Task: estimate the r²SCAN result for HfN2Ta (P4/mmm).
Answer: theoretical band gap 0.0 eV

Task: estimate the GGA-PBEsol result for Ge3Si2Sn (I-4m2) (under biaxial strain of -0.75% in the (001) plane).
Answer: theoretical band gap 0.2 eV

Task: estimate the vdW-DF-C09 result for Mg2GeO4 (Fd-3m).
Answer: theoretical band gap 2.9 eV
Experimentally, Mg2GeO4 (spinel, Fd-3m) has an optical gap of 5.1 eV (film, spectroscopic ellipsometry).

Task: estimate the GGA-PBEsol result for ordered Ta0.5Nb0.5C (P-6) ([0001] axis strained uniaxially by +1.5%).
Answer: theoretical band gap 0.0 eV

Task: estimate the PBE0@PBE result for AlB3N4 (P-4m2) (-3% biaxial strain in the (110) plane).
Answer: theoretical band gap 5.2 eV

Task: estimate the GGA-PBEsol result for Ca3HfO7Ti (I4mm).
Answer: theoretical band gap 1.7 eV

Q: What does r2SCANh give for wurtzite indium arsenide?
A: The theoretical band gap is 0.4 eV.
Experiment gives InAs (wurtzite, P63mc) a band gap of 0.48 eV (nanostructure, 10 K, polarized photocurrent spectroscopy).

Q: What does GGA-PBE give for Ag4P2Sr (R-3m)?
A: The theoretical band gap is 0.0 eV.

Q: What does GGA-PBE give for FeMn6Ni (Pm-3) (remark: doubtful)?
A: The theoretical band gap is 0.0 eV.

Task: estimate the GW (G₀W₀@PBE) result for BInN2 (R3m).
Answer: theoretical band gap 1.6 eV

Q: What does r²SCAN give for titanium dichloride (P-3m1) (external pressure of 1.5 GPa)?
A: The theoretical band gap is 0.0 eV.

Q: What does AM05 give for cubic perovskite potassium zinc fluoride ([001] axis strained uniaxially by -1.6%)?
A: The theoretical band gap is 3.6 eV.

Task: estimate the PBE0 result for IGZO (R3m) ([0001] axis strained uniaxially by -1.5%).
Answer: theoretical band gap 3.9 eV
Experiment gives unstrained InGaZnO4 (R-3m) a band gap of 3.5 eV (single crystal).

Q: What does GW (G₀W₀@PBE) give for ordered In0.5Al0.5N (P3m1) ([0001] axis strained uniaxially by -1.5%)?
A: The theoretical band gap is 1.5 eV.
In experiments on In0.5Al0.5N (alloy, wurtzite, P63mc), the optical gap is 2.56 eV (film, sputtered on sapphire, degenerate n-type 10^20-10^21 cm-3, Burstein-Moss shifted).

Task: estimate the PW91 result for AgCuGa (I4mm).
Answer: theoretical band gap 0.0 eV

Q: What does GGA-PBEsol give for an atomically thin sheet of TaTe4W (+3% in-plane biaxial strain)?
A: The theoretical band gap is 0.0 eV.